We ran r2SCAN on Ag3MgY2 [P-3m1, No. 164] (remark: metallic, and in good metals electrons carry most of the heat) and found that its Wiedemann–Franz estimate of κ_e at room temperature is 13 W/m-K, its B/G ratio is 3.30, its longitudinal speed of sound is 3.86 km/s, its shear sound velocity is 1.80 km/s, its Debye velocity is 2.02 km/s, its characteristic Debye temperature Θ is 215 K and its lower limit of lattice thermal conductivity is 0.53 W/m-K.
When CuRu2Sc3 [P4/mmm, No. 123] is calculated with r2SCAN (remark: metallic, and in good metals electrons carry most of the heat), the Wiedemann–Franz estimate of κ_e at room temperature is 72 W/m-K, the B/G ratio is 2.28, the longitudinal speed of sound is 5.46 km/s, the shear sound velocity is 2.87 km/s, the Debye velocity is 3.21 km/s, the characteristic Debye temperature Θ is 376 K and the lower limit of lattice thermal conductivity is 0.96 W/m-K.
We ran r2SCAN on ZrNi4P2 [P42/mnm] (remark: metallic, and in good metals electrons carry most of the heat) and found that its Wiedemann–Franz estimate of κ_e at room temperature is 17 W/m-K, its B/G ratio is 2.36, its longitudinal speed of sound is 6.59 km/s, its shear sound velocity is 3.43 km/s, its Debye velocity is 3.84 km/s, its characteristic Debye temperature Θ is 499 K and its lower limit of lattice thermal conductivity is 1.4 W/m-K.
When Al3RuNb2 [P6_3/mmc, No. 194] is calculated with r2SCAN (remark: metallic, and in good metals electrons carry most of the heat), the Wiedemann–Franz estimate of κ_e at room temperature is 16 W/m-K, the B/G ratio is 1.81, the longitudinal speed of sound is 6.87 km/s, the shear sound velocity is 3.88 km/s, the Debye velocity is 4.31 km/s, the characteristic Debye temperature Θ is 516 K and the lower limit of lattice thermal conductivity is 1.3 W/m-K.
When Ca3Si5 [P-62m, No. 189] is calculated with r2SCAN (remark: metallic, and in good metals electrons carry most of the heat), the Wiedemann–Franz estimate of κ_e at room temperature is 10 W/m-K, the B/G ratio is 1.28, the longitudinal speed of sound is 6.72 km/s, the shear sound velocity is 4.15 km/s, the Debye velocity is 4.58 km/s, the characteristic Debye temperature Θ is 484 K and the lower limit of lattice thermal conductivity is 1.1 W/m-K.
When LaZn2As2 [P-3m1] is calculated with r2SCAN (remark: metallic, and in good metals electrons carry most of the heat), the Wiedemann–Franz estimate of κ_e at room temperature is 12 W/m-K, the B/G ratio is 2.29, the longitudinal speed of sound is 4.30 km/s, the shear sound velocity is 2.26 km/s, the Debye velocity is 2.53 km/s, the characteristic Debye temperature Θ is 268 K and the lower limit of lattice thermal conductivity is 0.62 W/m-K.
We ran r2SCAN on monoclinic Bi2Pd (remark: metallic, and in good metals electrons carry most of the heat) and found that its Wiedemann–Franz estimate of κ_e at room temperature is 25 W/m-K, its B/G ratio is 2.88, its longitudinal speed of sound is 2.74 km/s, its shear sound velocity is 1.33 km/s, its Debye velocity is 1.50 km/s, its characteristic Debye temperature Θ is 151 K and its lower limit of lattice thermal conductivity is 0.35 W/m-K. Experimentally, Bi2Pd (tetragonal beta phase, I4/mmm) has a Debye temperature of 138 K (single crystal, calorimetric, relaxation calorimetry).
When Ca2PdPt [P4/mmm] is calculated with r2SCAN (remark: metallic, and in good metals electrons carry most of the heat), the electronic contribution to the thermal conductivity (WF law, PBEsol, 300 K) is 100 W/m-K, the B/G ratio is 2.67, the longitudinal speed of sound is 3.76 km/s, the shear sound velocity is 1.88 km/s, the Debye velocity is 2.11 km/s, the characteristic Debye temperature Θ is 227 K and the lower limit of lattice thermal conductivity is 0.55 W/m-K.
We ran r2SCAN on Y3ZnAl2 [P4/mmm] (remark: metallic, and in good metals electrons carry most of the heat) and found that its Wiedemann–Franz estimate of κ_e at room temperature is 23 W/m-K, its B/G ratio is 1.55, its longitudinal speed of sound is 5.17 km/s, its shear sound velocity is 3.04 km/s, its Debye velocity is 3.37 km/s, its characteristic Debye temperature Θ is 352 K and its lower limit of lattice thermal conductivity is 0.77 W/m-K.
When InZnTi2 [P4/mmm, No. 123] is calculated with r2SCAN (remark: metallic, and in good metals electrons carry most of the heat), the Wiedemann–Franz estimate of κ_e at room temperature is 16 W/m-K, the B/G ratio is 1.60, the longitudinal speed of sound is 5.40 km/s, the shear sound velocity is 3.15 km/s, the Debye velocity is 3.50 km/s, the characteristic Debye temperature Θ is 402 K and the lower limit of lattice thermal conductivity is 0.97 W/m-K.
When Al5CuRu4 [P4/mmm, No. 123] is calculated with r2SCAN (remark: metallic, and in good metals electrons carry most of the heat), the electronic contribution to the thermal conductivity (WF law, PBEsol, 300 K) is 62 W/m-K, the B/G ratio is 1.81, the longitudinal speed of sound is 6.73 km/s, the shear sound velocity is 3.80 km/s, the Debye velocity is 4.22 km/s, the characteristic Debye temperature Θ is 532 K and the lower limit of lattice thermal conductivity is 1.4 W/m-K.
We ran r2SCAN+rVV10 on Sc2SbTe [P6_3/mmc, No. 194] (remark: metallic, and in good metals electrons carry most of the heat) and found that its electronic thermal conductivity at room temperature from the Wiedemann–Franz law (r2SCAN) is 22 W/m-K, its B/G ratio is 1.69, its longitudinal speed of sound is 4.80 km/s, its shear sound velocity is 2.76 km/s, its Debye velocity is 3.06 km/s, its characteristic Debye temperature Θ is 311 K and its lower limit of lattice thermal conductivity is 0.67 W/m-K.
We ran r2SCAN on Ca3NiAl3Si2 [P-62m] (remark: metallic, and in good metals electrons carry most of the heat) and found that its Wiedemann–Franz estimate of κ_e at room temperature is 20 W/m-K, its B/G ratio is 1.29, its longitudinal speed of sound is 7.04 km/s, its shear sound velocity is 4.35 km/s, its Debye velocity is 4.80 km/s, its characteristic Debye temperature Θ is 530 K and its lower limit of lattice thermal conductivity is 1.2 W/m-K.
When Al4CuRu3 [Pmmm, No. 47] is calculated with r2SCAN (remark: metallic, and in good metals electrons carry most of the heat), the Wiedemann–Franz estimate of κ_e at room temperature is 120 W/m-K, the B/G ratio is 1.65, the longitudinal speed of sound is 6.90 km/s, the shear sound velocity is 3.99 km/s, the Debye velocity is 4.43 km/s, the characteristic Debye temperature Θ is 559 K and the lower limit of lattice thermal conductivity is 1.5 W/m-K.
When YTiSb [P4/nmm] is calculated with r2SCAN (remark: metallic, and in good metals electrons carry most of the heat), the Wiedemann–Franz estimate of κ_e at room temperature is 16 W/m-K, the B/G ratio is 1.73, the longitudinal speed of sound is 5.05 km/s, the shear sound velocity is 2.89 km/s, the Debye velocity is 3.21 km/s, the characteristic Debye temperature Θ is 334 K and the lower limit of lattice thermal conductivity is 0.74 W/m-K.
When BiAu2 [Fd-3m, No. 227] is calculated with r2SCAN (remark: metallic, and in good metals electrons carry most of the heat), the Wiedemann–Franz estimate of κ_e at room temperature is 11 W/m-K, the B/G ratio is 4.83, the longitudinal speed of sound is 3.02 km/s, the shear sound velocity is 1.22 km/s, the Debye velocity is 1.38 km/s, the characteristic Debye temperature Θ is 148 K and the lower limit of lattice thermal conductivity is 0.39 W/m-K. Measurements on it find a Debye temperature of 153 K (cubic Laves phase, single crystal, calorimetric, low-temperature heat capacity).